{"compound": "NbVRh4Sn2", "space_group": "Cmmm", "method": "AM05", "remark": "not the ground state; doubtful: it includes the strain energy of another functional's geometry", "ΔE_mix vs. I4/mmm VRh2Sn and I4/mmm NbRh2Sn [meV/atom]": 5.799}
{"compound": "Fe6ZnGe", "space_group": "P4/mmm", "method": "SevenNet-0 (machine-learned potential)", "mean atomic volume [Å^3/atom]": 12}
{"compound": "CdAsP", "space_group": "I212121, No. 24", "method": "GGA-PBEsol", "theoretical E_gap [eV]": 0.5}
{"compound": "MgHg2Se3", "space_group": "P63mc, No. 186", "method": "PET-MAD-S 1.6 (machine-learned potential)", "mean atomic volume [Å^3/atom]": 29}
{"compound": "MgSn3S2Se2", "space_group": "R3m, No. 160", "method": "MACE-MPA-0 (machine-learned potential)", "GH [GPa]": 19.62, "isotropic Young's modulus in the Voigt–Reuss–Hill (VRH) scheme [GPa]": 51.90, "elastic stiffness coefficient c11 [GPa]": 72.13, "elastic stiffness coefficient c12 [GPa]": 33.36, "elastic stiffness coefficient c13 [GPa]": 38.71, "elastic stiffness coefficient c33 [GPa]": 73.43}
{"compound": "WAlO4", "space_group": "Cmmm, No. 65", "system": "uniaxial strain ∥ [001]: -1.5%", "method": "rMS-RPBEl", "mean atomic volume [Å^3/atom]": 10, "observed": "unstrained WAlO4 (C2/m): volume = 9.78 Å³/atom (diffraction)"}
{"compound": "zinc blende CdTe", "system": "at 3 GPa", "method": "GLLB-SC", "theoretical E_gap [eV]": 1.6, "observed": "CdTe (F-43m) at ambient pressure: band gap = 1.44 eV (298 K)"}
{"compound": "BaSi6N8O", "space_group": "Imm2, No. 44", "system": "at 9 GPa", "method": "r²SCAN", "static dielectric constant κ": 11}
{"compound": "Sr2Au", "space_group": "Fm-3m", "method": "MS2", "theoretical E_gap [eV]": 0.0}
{"compound": "Y2AgF8", "space_group": "C2/m", "method": "PET-MAD-S 1.6 (machine-learned potential)", "GH [GPa]": 26.79, "isotropic Young's modulus in the Voigt–Reuss–Hill (VRH) scheme [GPa]": 69.48, "Hill-averaged Poisson ratio": 0.297, "speed of sound (longitudinal, polycrystalline) [km/s]": 4.516, "polycrystalline shear wave velocity [km/s]": 2.428, "θD from the mean sound velocity [K]": 330.7}
{"compound": "MgYIr2In2", "space_group": "P-3m1, No. 164", "method": "GGA-PBEsol", "E_f [eV per atom]": -0.4}
{"compound": "PtRh2", "space_group": "I4/mmm", "method": "GGA-PBEsol", "E_f [eV per atom]": 0.0}
{"compound": "YNiIn2", "space_group": "Cmcm, No. 63", "method": "SOGGA11", "E_f [eV per atom]": -0.5}
{"compound": "NbAgCu4", "space_group": "F-43m, No. 216", "method": "WC", "electronic DOS in a window of about ±0.2 eV centered on the Fermi energy [states/eV per atom]": 0.489}
{"compound": "Ga4Se3S2", "space_group": "C2/m, No. 12", "method": "HSE", "E_f [eV per atom]": -0.5}
{"compound": "In5Al2As7", "space_group": "R3m, No. 160", "method": "GGA-PBEsol", "E_f [eV per atom]": -0.2}